DFT results

When cubic MgCuIn₄S₈ (space group #216) is calculated with PET-MAD-S 1.6 (machine-learned potential), the formation energy is -0.83 eV/atom. When a sheet of 10H-lead(II) iodide (1 monolayer) is calculated with PBE+D3, the electron affinity (EA) is 3.82 eV. When a fcc copper(110) slab (film thickness 6.3 Å) is calculated with LDA, the WF is 4.42 eV. Measurements on it find a work function of 4.5 eV (single crystal, (110) face, angle-resolved photoemission). When a wurtzite mercury telluride(10-10) slab (film thickness 4.0 Å) is calculated with PBEsol+D3, the ionization potential (IP) is 4.99 eV. Experiment gives HgTe (F-43m) an ionisation energy of 5.5 eV (photoelectric threshold). We ran r²SCAN on a tetragonal Y₃Al₂(100) slab (space group #136) (film thickness 4.1 Å) (remark: doubtful: it includes the strain energy of another functional's geometry) and found that its surface energy per unit area is 1.32 J m⁻². When N_C (site 7 of 8) in 24R-silicon carbide (12.5% N doping) is calculated with PBEsol, the calculated maximum bandgap in the neighbourhood of the Fermi energy is 0.526 eV and the calculated highest occupied to lowest unoccupied eigenvalue gap is 0.000 eV. In experiments on undoped SiC (24R, R3m), the band gap is 2.73 eV (indirect, exciton energy gap (exciton binding energy not added), low temperature, optical absorption and luminescence). We ran PBE+D3(BJ) on Ga4TeSe3 (space group P3m1) and found that its bulk modulus B is 30 GPa. We ran MACE-MPA-0 (machine-learned potential) on Te_Se⁰ in hexagonal NbWSe₂Te₂ (space group #187) (24-atom supercell, referenced to the pure elements) (remark: doubtful: it includes the strain energy of another functional's geometry) and found that its formation energy E_f is 0.47 eV. We ran PBEsol on the (11-20) surface of Au2AgSn (space group P-6m2) (8.4 Å film) and found that its DOS within ~0.2 eV of E_F is 0.258 states/eV per atom. When a (11-20)-oriented surface of hexagonal molybdenum phosphide (MoP) (space group #187) (film thickness 8.0 Å) is calculated with PBE, the WF is 4.51 eV. When Au (space group Fm-3m) is calculated with revPBE, the volume is 18.5 Å³/atom. When Au (Fm-3m) is measured, the volume is 16.88 Å³/atom (293 K, diffraction). When an alpha-quartz silica(0001) slab (film thickness 9.2 Å) is calculated with rigid-ion Morse (force field), the surface energy per unit area is 2.58 J m⁻². As measured, SiO2 (quartz, P3121) has a mean surface energy of 0.78 J/m² (powder). We ran PET-OMAD-S (machine-learned potential) on a (110)-oriented surface of cubic indium nitride (InN) (space group #216) (film thickness 3.5 Å) and found that its surface energy per unit area is 1.23 J m⁻². We ran PBEsol on tetragonal BaCu₂As₂ (space group #139) and found that its unit cell dimension a is 4.185 Å, its lattice constant c is 11.32 Å, its mass per unit volume is 6.939 g cm⁻³, its average distance from each atom to its closest neighbor is 2.625 Å and its smallest interatomic separation is 2.443 Å. Experiment gives BaCu2As2 (I4/mmm) a = 4.446, c = 10.07 Å. When Zr substituting for Ta in TaV4Cr (space group F-43m) (1 in 4) is calculated with PBE, the substitutional energy is 0.64 eV. We ran r²SCAN on V_Te⁰ (next to 1 Cd and 3 Zn) in trigonal ordered Cd₀.₅Zn₀.₅Te (space group #156) (36 atoms per supercell) and found that its average displacement of first-nearest-neighbor atoms away from the defect site is -0.182 Å and its largest displacement of a host atom is 1.831 Å. We ran r²SCAN on a neutral Ge vacancy (site 2 of 15) in Ge15Si (space group Pm) (32-atom cell) and found that its calculated highest occupied to lowest unoccupied eigenvalue gap is 0.000 eV. When monoclinic TaZrTi₂Si₄ (space group #6) is calculated with PBEsol, the volume is 15.3 Å³/atom. We ran PBE on V_Pd⁰ in cubic Laves phase CaPd₂ (24 atoms per supercell) and found that its DOS within ~0.4 eV of E_F is 0.494 states/eV per atom. When the (010) surface of SrF2 (space group Pnma) (3.8 Å film) is calculated with PBE, the electron affinity (EA) is 1.53 eV. We ran PBEsol on NaCl-type silver chloride and found that its volume is 20.2 Å³/atom. In the lab, AgCl (Fm-3m) shows a volume of 21.33 Å³/atom (diffraction). When Cr_Nb in hexagonal NbWSe₄ (space group #187) (1 out of 4) is calculated with rVV10, the DOS within ~0.4 eV of E_F is 0.304 states/eV per atom, the DOS spin polarization near E_F is -32.31 %, the total spin magnetic moment of the cell is 2.34 μ_B and the largest single-site spin moment (m_max) is 1.866 μ_B. When a (001)-oriented surface of vaesite (nickel disulfide) (film thickness 8.3 Å) is calculated with PBE, the DOS within ~0.2 eV of E_F is 0.643 states/eV per atom. When rhombohedral In₂Ga₂TeS₃ (space group #160) is calculated with PBE+D3(BJ), the calculated energy gap is 0.00 eV.